Computed values

N8Nb5Ta3 (space group Pm), pressure: 4 GPa
functional: DFT-PBE
computed band gap: 0.0 eV

Ge3Si3Sn2 (space group Cm), uniaxial [100] strain of +2.4%
functional: GFN1-xTB (tight binding)
energy relative to the unstrained structure: 4.241 meV per atom
stress along the uniaxial loading direction (positive for tension): 2.254 GPa

zinc-blende GaAs (space group F-43m)
functional: CHGNet 0.3.0 (machine-learned potential)
empirically predicted hardness H_V: 1.253 GPa
longitudinal wave speed c_L in a polycrystal: 2.094 km/s
polycrystalline transverse sound velocity: 1.281 km/s
θ_D from elastic constants: 146.5 K
experiment: Knoop hardness 7.35 GPa (Knoop microindentation), longitudinal speed of sound 5.15 km/s (acoustic velocity for backward Brillouin scattering), transverse speed of sound 3.35 km/s (single crystal, 300 K, piezoelectrically active shear mode), Debye temperature 348 K (zinc blende, from elastic constants)

Cd3SeTe2 (space group Imm2), pressure: 4 GPa
functional: Stillinger-Weber (force field)
V/N: 29 Å³ per atom

nickeline (NiAs) (space group P63/mmc), -1.6% biaxial strain in the (0001) plane
functional: SevenNet-0 (machine-learned potential)
remark: without LO-TO splitting
highest-frequency Γ mode without LO–TO splitting: 189 cm⁻¹

MoS6W (space group P2_1)
functional: DFT-PBEsol
average first-shell bond length around the S site: 2.219 Å

Pd4GeSi3 (space group R3)
functional: TPSS
remark: doubtful: it includes the strain energy of another functional's geometry
ΔH_f: -0.4 eV/atom

Se5Ta2Te3W2 (space group P3m1), under biaxial strain of +1.5% in the (0001) plane
functional: r²SCAN+rVV10
remark: doubtful: the average over energy may be far from the value at the Fermi level itself, and can even change the other way
density of electronic states g(E) within roughly 0.4 eV on either side of the Fermi level: 0.370 states/eV per atom

BaO6Ru2Sr (space group Amm2), uniaxial [001] strain of -0.5%
functional: vdW-DF-cx
density of electronic states g(E) within roughly 0.2 eV on either side of the Fermi level: 0.659 states/eV per atom
energy relative to the unstrained structure: 0.129 meV per atom
stress along the uniaxial loading direction (positive for tension): -0.811 GPa

Na2IrO3 (space group C2/m)
functional: DFT (LDA)
density of electronic states g(E) within roughly 0.4 eV on either side of the Fermi level: 0.541 states/eV per atom
spin polarization near the Fermi level: -26.07 %
maximum site-projected spin moment: 0.467 μ_B
experiment: ordered moment 0.22 μB (single crystal, for Ir, single-crystal neutron diffraction)

Al2In3P5 (space group I-4m2)
functional: HSE03
computed minimum vertical band gap: 1.877 eV
experiment: Al2In3P5 (alloy, P63mc): band gap 2.23 eV (nanostructure, 300 K, photoluminescence)

Ba4O15PbSn5 (space group P4/mmm)
functional: DFT (r2SCAN)
conduction-band effective mass: 0.22 m_0

Si4Ti3Zr (space group Pm)
functional: DFT (LDA)
remark: doubtful: it includes the strain energy of another functional's geometry
ΔH_f: -0.9 eV/atom

CFe2Li2S (space group P4mm)
functional: DFT-PBEsol
density of electronic states g(E) within roughly 0.2 eV on either side of the Fermi level: 0.508 states/eV per atom

ZrNb2PdSi4 (space group Pm)
functional: PET-OMAD-S (machine-learned potential)
bulk modulus B: 161 GPa

AlHf2N3Ti2 (space group P6_3/mmc)
functional: DFT (r2SCAN)
unit cell dimension a: 3.101 Å
unit cell dimension c: 23.98 Å
theoretical density: 8.675 g/cm3
mean nearest-neighbour distance: 2.249 Å
shortest Hf–neighbor distance in the first coordination shell: 2.199 Å
distance from hafnium to the furthest atom in its first coordination sphere: 2.257 Å

Ir2TaTi (space group P4/mmm)
functional: DFT (r2SCAN)
density of electronic states g(E) within roughly 0.2 eV on either side of the Fermi level: 0.542 states/eV per atom

AsNb2P (space group Imm2), uniaxial [100] strain of -0.5%
functional: DFT (LDA)
remark: doubtful
density of electronic states g(E) within roughly 0.2 eV on either side of the Fermi level: 0.188 states/eV per atom

CdHgCl4 (space group C2/m)
functional: BLYP+D3
polycrystalline shear modulus in the Voigt-Reuss-Hill approximation: 14.79 GPa
Young's modulus (Voigt–Reuss–Hill average): 39.33 GPa

AsClHg2 (space group P3m1)
functional: DFT-PBE
remark: doubtful
average v_F: 3.103 10⁵ m/s

TiBr3, sheet, +1.5% uniaxial strain along a shortest lattice vector, other dimensions held
functional: DFT (r2SCAN)
maximum site-projected spin moment: 0.874 μ_B

ScCo4Si (space group P-6m2)
functional: MACE-MPA-0 (machine-learned potential)
V/N: 13 Å³ per atom

Mo (space group Im-3m), pressure: 20 GPa
functional: DFT-PBE
V/N: 15 Å³ per atom
experiment: Mo (Im-3m) at ambient pressure: volume 15.59 Å³/atom (diffraction)

Ga4TeSe2S (space group P3m1), P3m1 order with 12% unlike pairs
functional: PBE+D3(BJ)
configurational energy relative to the ordered P3m1 structure containing 25% unlike pairs: 0.084 meV per atom